Calculations on FeCoB2 (space group P21/m) (P21/m-ordered, unlike-pair fraction 60%) with HSE06 yield a calculated VBM–CBM gap of 0.0 eV.
Calculations on ordered Cs0.5K0.5ZnSb0.75P0.25 (space group Cm) (+2.4% uniaxial deformation along [001], cell otherwise fixed) with LDA yield a calculated VBM–CBM gap of 0.0 eV.
With SCAN+rVV10, we obtain for GeTe3 (space group P4/mmm) a calculated VBM–CBM gap of 0.0 eV.
With LDA (VWN), we obtain for Cu5Zn4In (space group P4/mmm) (uniaxial strain ∥ [110]: +1.6%) a calculated VBM–CBM gap of 0.0 eV.
With r²SCAN+rVV10, we obtain for Ta3NbW2Pt2 (space group Pmm2) a calculated VBM–CBM gap of 0.0 eV.
With HSE03, we obtain for Zr2VS2Se4 (space group P3m1) a calculated VBM–CBM gap of 0.0 eV.
With PBEsol, we obtain for Ba2LaNbO6 (space group C2/m) (uniaxial strain ∥ [010]: -1.5%) a calculated VBM–CBM gap of 3.1 eV.
Calculations on PbHg3SSe3 (space group P3m1) ((0001)-plane biaxial strain: -3%) with HSE06 yield a calculated VBM–CBM gap of 0.7 eV.
With optB88-vdW, we obtain for Pd5Ag2Te (space group I4mm) (uniaxial strain ∥ [001]: +2.4%) a calculated VBM–CBM gap of 0.0 eV.
Calculations on Ta3N5 (space group Cmcm) (+2.25% shear strain between [001] and [010]) with HSE06 yield a calculated VBM–CBM gap of 2.2 eV.
With HSE06, we obtain for a sheet of InSiTe3 (+3% biaxial strain in its plane) a calculated VBM–CBM gap of 1.4 eV.
With AM05, we obtain for Mg3SnSe2Te2 (space group R3m) ((11-20)-plane biaxial strain: +2.4%) a calculated VBM–CBM gap of 0.4 eV.
With HSE06, we obtain for Sc3CoGaAl2SnGe (space group Ima2) a calculated VBM–CBM gap of 0.0 eV.
Calculations on LaLuAl2O6 (space group P4/mmm) with DD-r²SCANH yield a calculated VBM–CBM gap of 5.4 eV.
Calculations on Si5Ge6C (space group P3m1) with HSE06 yield a calculated VBM–CBM gap of 0.0 eV.
With r²SCAN50, we obtain for NaHoS2 (space group R-3m) (remark: not the ground state) a calculated VBM–CBM gap of 5.7 eV.
With HSE06, we obtain for SiGe (space group Cm) a calculated VBM–CBM gap of 0.9 eV. As measured, Si0.5Ge0.5 (alloy, amorphous) has an optical gap of 1.45 eV (film, hydrogenated a-Si,Ge:H, about 50 at.% Ge, glow discharge, Tauc plot).
With r2SCAN, we obtain for SrCu (space group P63/mmc) a calculated VBM–CBM gap of 0.0 eV.
Calculations on C14H12O8S4 (space group P-1) ((001) in-plane biaxial strain of +2%, no out-of-plane cell relaxation) with r²SCAN+D3(BJ) yield a calculated VBM–CBM gap of 1.0 eV.
With r2SCAN, we obtain for TaMoIrRh (space group Pmmm) (same cell size and shape as WMoIrRh) a calculated VBM–CBM gap of 0.0 eV.
With rev-vdW-DF2, we obtain for NbSnPtS6 (space group P3m1) (under 1 GPa) a calculated VBM–CBM gap of 0.0 eV.
Calculations on TaPd7 (space group I4/mmm) (+3% biaxial strain in the (110) plane) with r2SCAN yield a calculated VBM–CBM gap of 0.0 eV.
Calculations on ordered Ba0.5Sr0.5Pb2O3 (space group Amm2) (same cell size and shape as BaSrSn4O6) with r2SCAN yield a calculated VBM–CBM gap of 1.6 eV.
Calculations on Mg2LaBiO6 (space group R3) (R3 order with 50% unlike pairs) with HSE12s yield a calculated VBM–CBM gap of 2.0 eV.
Calculations on ordered Rb2Zr0.5Ti0.5Bi2 (space group I222) with r2SCAN yield a calculated VBM–CBM gap of 0.4 eV.
Calculations on Pt4CoCu3O8 (space group R-3m) with HSE06 yield a calculated VBM–CBM gap of 0.0 eV.
With HSE06, we obtain for SrNiSn3 (space group I4mm) a calculated VBM–CBM gap of 0.0 eV. In the lab, SrNiSn3 (I4mm) shows a band gap of 0 eV (a metal, no gap).
With HSE06, we obtain for VSnO4 (space group Pmc21) a calculated VBM–CBM gap of 2.7 eV.
With LDA, we obtain for BaScB2O6 (space group R-3) a calculated VBM–CBM gap of 0.0 eV.
Calculations on Li3MoO3F3 (space group R3) with DD-r²SCANH yield a calculated VBM–CBM gap of 7.6 eV.
With PBEsol, we obtain for MgSnN2 (space group Cm) a calculated VBM–CBM gap of 0.5 eV. In experiments on MgSnN2 (alloy, Fm-3m), the band gap is 2.3 eV.
Calculations on CuN2 (space group R-3m) (on the lattice of CuO2) with rev-vdW-DF2 yield a calculated VBM–CBM gap of 0.0 eV.